scheelite-type hafnium silicate by HSE06@PBE => calculated smallest direct gap 7.080 eV
Hf2N2S (space group Immm) by SevenNet-l3i5 (machine-learned potential) => average volume per atom 16.7 Å³/atom
V2RuNiSi2 (space group R3m) by PET-OMat-S (machine-learned potential) => ΔHf -0.35 eV/atom
ordered Mg0.5Zn0.5O (space group P-4m2), external pressure of 4 GPa by DFT (PBEsol) => a 3.224 Å, c-axis lattice parameter 4.421 Å, density 4.397 g cm⁻³, average nearest-neighbour interatomic distance 1.951 Å
AuAsP2O7 (space group C2) by r2SCAN+rVV10 => directional harmonic mean hole mass ⟨1/mh*⟩⁻¹ 2.134 m0
anti-Ruddlesden-Popper Sr4Sb2O (space group I4/mmm) by HSE06@PBE => calculated band-gap energy 1.67 eV
wurtzite AlAs (space group P63mc) by PET-OMat-S+D3(BJ) (machine-learned potential) => average volume per atom 22.8 Å³/atom; vs measured: AlAs (F-43m): volume = 22.67 Å³/atom (diffraction)
InSc5N6 (space group Cm) by DFT (PBEsol) => directional harmonic mean hole mass ⟨1/mh*⟩⁻¹ 0.432 m0
TlGaSeTe (space group Pm) by MACE-MPA-0 (machine-learned potential) => average volume per atom 30.6 Å³/atom
calcite-type vanadium borate, (0001)-plane biaxial strain: +2.4%, cell clamped out of plane by DFT (PBEsol) => electronic DOS in a window of about ±0.2 eV centered on the Fermi energy 0.465 states/eV per atom, spin polarisation in the vicinity of the Fermi level 100 %, highest spin magnetic moment among all atomic sites 1.601 μ_B, mean biaxial stress (tension positive) 12.27 GPa
4Hb-tantalum diselenide, biaxially strained by -3.6% in the (0001) plane by PBE+D3(BJ) => a 3.304 Å, c-axis lattice parameter 24.91 Å, density 9.560 g cm⁻³, average nearest-neighbour interatomic distance 2.572 Å, shortest Ta–neighbor distance in the first coordination shell 2.569 Å, longest center-to-vertex distance in the Ta coordination polyhedron 2.575 Å; vs measured: unstrained TaSe2 (4Hb, P63/mmc): a = 3.46, c = 25.188 Å; unstrained TaSe2 (α): density = 8.6 g/cm³
ordered W0.25Mo0.75S1.25Se0.75 (space group Pm), +3% strain applied along the [010] axis by HSE06@PBE => calculated band-gap energy 1.20 eV
GaAlNP (space group R3m), external pressure of 4 GPa by DFT (PBE) => a 3.499 Å, c-axis lattice parameter 17.39 Å, density 3.828 g cm⁻³, average nearest-neighbour interatomic distance 2.029 Å, shortest Ga–neighbor distance in the first coordination shell 2.102 Å, longest center-to-vertex distance in the Ga coordination polyhedron 2.326 Å
Na2Hf3Cl8 (space group R-3m) by DFT (PBE) => ΔHf -1.43 eV/atom
ordered Rb0.5Li0.5NbSe3 (space group R32) by DFT (PBE) => density 5.003 g cm⁻³, average nearest-neighbour interatomic distance 2.635 Å, a 7.044 Å, c-axis lattice parameter 17.42 Å, mean distance d_avg of the 3 nearest atoms from the Rb site 3.223 Å
VMn3O8 (space group R-3m), uniaxially strained by +2.25% along [11-20], zero transverse strain by PBE+D3(BJ) => net magnetization 0.83 μB per atom
K2SnBr6 (space group P4/mnc) by PBE+D3(BJ) => calculated band-gap energy 1.53 eV
W2TiMoSe8 (space group Pmm2), +2% biaxial strain in the (010) plane by r2SCAN+D3(BJ) => electronic DOS in a window of about ±0.4 eV centered on the Fermi energy 0.251 states/eV per atom, E(ε) − E(0) 10.48 meV/atom, mean biaxial stress (tension positive) 4.065 GPa
In2GaAlSb4 (space group P3m1), -1.2% biaxial strain in the (0001) plane by PET-MAD-S 1.6 (machine-learned potential) (remark: without LO-TO splitting) => highest-frequency Γ mode without LO–TO splitting 316 1/cm
ordered Si0.5Ge0.5 (space group Imm2), biaxially strained by +2% in the (001) plane by Tersoff (force field) => average volume per atom 21.9 Å³/atom
ordered Cd0.5Hg0.5S0.75Se0.25 (space group P3m1) by DFT (LDA) => isotropic shear modulus μ (Hill approximation) 13.56 GPa, Young's modulus E in the Hill approximation 38.10 GPa, elastic stiffness c11 87.04 GPa, elastic stiffness c12 60.91 GPa, elastic stiffness c13 51.71 GPa, elastic stiffness c33 96.09 GPa
HfV2N3 (space group P-3m1) by PET-OMAD-S (machine-learned potential) => ΔHf -1.40 eV/atom
Al2NAs (space group Pmn21), +2% uniaxial strain along [100] by DFT (LDA) => a 3.514 Å, length of lattice vector b 7.360 Å, c-axis lattice parameter 4.676 Å, density 3.924 g cm⁻³, average nearest-neighbour interatomic distance 2.021 Å, shortest Al–neighbor distance in the first coordination shell 1.901 Å
Ti3Co3Ge2Si (space group P-62m) by MACE-MPA-0 (machine-learned potential) => elastic stiffness c44 109.3 GPa, Hill-averaged Poisson ratio 0.327, polycrystalline longitudinal sound velocity 6.401 km s⁻¹, transverse sound velocity vt of the polycrystalline aggregate 3.245 km s⁻¹, elastic Debye temperature θD 454.9 K
ordered ZnS0.5Se0.5 (space group P-4m2), (100)-plane biaxial strain: +3%, cell clamped out of plane by PET-MAD-S 1.6 (machine-learned potential) => E(ε) − E(0) 17.86 meV/atom, mean biaxial stress (tension positive) 4.241 GPa
ordered AgTa0.5Nb0.5O3 (space group R-3) by SevenNet-0 (machine-learned potential) => isotropic shear modulus μ (Hill approximation) 53.52 GPa, Young's modulus E in the Hill approximation 144.9 GPa, elastic stiffness c11 248.4 GPa, elastic stiffness c12 114.3 GPa, elastic stiffness c13 132.3 GPa, elastic stiffness c33 232.0 GPa
Al3V3N8 (space group Pm) by rev-vdW-DF2 => directional harmonic mean hole mass ⟨1/mh*⟩⁻¹ 2.623 m0
manganese telluride (MnTe) (space group P63/mmc), biaxially strained by -1.2% in the (0001) plane by DFT (LDA) => strain component in the direction normal to (0001) 0.842 %
Ti2Mo3Ni (space group Cm), at 6 GPa by DFT (LDA) => electronic DOS in a window of about ±0.2 eV centered on the Fermi energy 1.111 states/eV per atom
PbCP2H5I3 (space group Amm2) by DFT (PBE) => calculated smallest direct gap 1.281 eV
selenium (Se) (space group P3121), (0001)-plane biaxial strain: +3%, cell clamped out of plane by r2SCAN+D3(BJ) => E(ε) − E(0) 1.992 meV/atom, mean biaxial stress (tension positive) 0.755 GPa
ordered Si0.75Sn0.25 (space group P-4m2) by GFN1-xTB (tight binding) => elastic stiffness c44 38.37 GPa, Hill-averaged Poisson ratio 0.323, Vickers hardness HV from an empirical formula 4.869 GPa, polycrystalline longitudinal sound velocity 5.939 km s⁻¹, transverse sound velocity vt of the polycrystalline aggregate 3.037 km s⁻¹, elastic Debye temperature θD 350.7 K